First-principles data

CuHg2AlSe4 [I-4]
functional: DFT (r2SCAN)
volumetric mass density: 6.65 g/cm3
decomposition energy ΔE_d (compound minus competing phases): 1 meV atom⁻¹
cohesive energy of the solid: 2.82 eV per atom

Nb2SiC [P6_3/mmc, hexagonal]
functional: DFT (r2SCAN)
volumetric mass density: 6.74 g/cm3
decomposition energy ΔE_d (compound minus competing phases): 65 meV atom⁻¹
cohesive energy of the solid: 6.90 eV per atom
DOS(E_F): 0.30 per eV per atom

Ca3Co(CN)3 [P6_3/m, hexagonal]
functional: DFT (r2SCAN)
volumetric mass density: 2.82 g/cm3
decomposition energy ΔE_d (compound minus competing phases): -13 meV atom⁻¹
cohesive energy of the solid: 5.54 eV per atom

double perovskite barium magnesium tungstate [Fm-3m, cubic]
functional: DFT (r2SCAN)
compression modulus: 135 GPa
lab value: bulk modulus 137 GPa (powder, high-pressure equation of state)

Ga3AlN4 [Pm]
functional: the study of doping limits (r2SCAN+rVV10, against HSE06's band edges)
n-type doping limit (E_CBM − E_F): -0.84 eV
VBM-referenced Fermi energy at the hole-doping limit: 0.15 eV
larger of the doping-limit offsets E_C − E_lim(n) and E_lim(p) − E_V: 0.15 eV

Sc2Cu2In [P4/mbm, tetragonal]
functional: DFT (r2SCAN)
average volume per atom: 18 Å³/atom

Ti4WC5 [I4/m, tetragonal]
functional: DFT (r2SCAN)
compression modulus: 292 GPa

CaCu5(10-10) [P6/mmm, hexagonal]
functional: the study of adsorption in HSE06 (starting from r2SCAN's structures)
E_ad of H using HSE06: -0.654 eV

Co16SiO3(CO3)15 [R32, rhombohedral]
functional: r2SCAN+U
modulus of rigidity: 60 GPa
Young's modulus (Y): 156 GPa

Ni2Zn11 [I-43m]
functional: DFT (r2SCAN)
average volume per atom: 13 Å³/atom
lab value: volume 13.65 Å³/atom (diffraction)

ZrNi3P2 [C2/m, monoclinic]
functional: hybrid DFT (HSE06)
computed band gap E_g: 0.0 eV

ZnHfF6 [Fm-3m, cubic]
functional: DFT (r2SCAN)
high-frequency dielectric constant ε_∞ (r2SCAN): 2.07

YFe4P2 [P42/mnm]
functional: a learned potential, on slabs that it relaxed and DFT didn't
average surface energy of the equilibrium crystal shape from slabs relaxed with a machine-learned potential rather than DFT: 2.11 J m⁻²
surface area share of the dominant form in the equilibrium morphology (slabs relaxed by ML potential, not DFT): 51 %
flatness of the equilibrium crystal shape from slabs relaxed with a machine-learning potential rather than DFT: 1
Wulff shape elongation (MLIP-relaxed slabs, no DFT relaxation): 1.02
sphericity Ψ of the Wulff construction from slabs optimized with a machine-learned interatomic potential and not with DFT: 0.96

Sc6Ni2Ge [P-62m, hexagonal]
functional: DFT (r2SCAN)
volumetric mass density: 4.34 g/cm3
decomposition energy ΔE_d (compound minus competing phases): 116 meV atom⁻¹
cohesive energy of the solid: 4.53 eV per atom
DOS(E_F): 0.89 per eV per atom

La2Rh3Bi2(1 1 0) [I2_13, cubic]
functional: the study of adsorption in HSE06+D4 (starting from r2SCAN's structures)
HSE06+D4 adsorption energy of hydrogen: -0.68 eV
adsorption energy E_ads of CO calculated using HSE06 with the D4 dispersion correction: -2.38 eV
ΔΔE_ads(H − CO) with the D4-corrected HSE06 hybrid functional: 1.71 eV

LiCo4O8 [R-3m, rhombohedral]
functional: DFT (r2SCAN)
remark: the magnetic order is undecided
magnetization M: 0.0 μB/atom

Ca2Ni3O8 [C2/m, monoclinic]
functional: r2SCAN+U+rVV10
computed band gap E_g: 1.1 eV

DyCuGe [P63mc]
functional: DFT (r2SCAN)
remark: 4f moments left out
magnetization M: 0.0 μB/atom

SrNdAlO4 [I4mm, tetragonal]
functional: hybrid DFT (HSE06)
remark: 4f levels left out
computed smallest direct band-gap energy E_g,dir: 5.01 eV

CrNi6In [P4/mmm]
functional: DFT (r2SCAN)
computed band gap E_g: 0.0 eV

Sc4In2O9 [P-3c1, trigonal]
functional: an optimally tuned hybrid (PBE-based, with a spin-orbit correction)
computed E_g^dir − E_g (optimally tuned hybrid): 0.00 eV

PdAl31Bi16Sb16 [C2, monoclinic]
functional: r2SCAN+rVV10
volumetric mass density: 5.32 g/cm3
decomposition energy ΔE_d (compound minus competing phases): 69 meV atom⁻¹
cohesive energy of the solid: 3.30 eV per atom

La2FeAlO6 [R-3, rhombohedral]
functional: r2SCAN+U
volumetric mass density: 6.55 g/cm3
decomposition energy ΔE_d (compound minus competing phases): 21 meV atom⁻¹

Ti7Sn16SiO32 [I222, orthorhombic]
functional: r2SCANh
computed band gap E_g: 1.9 eV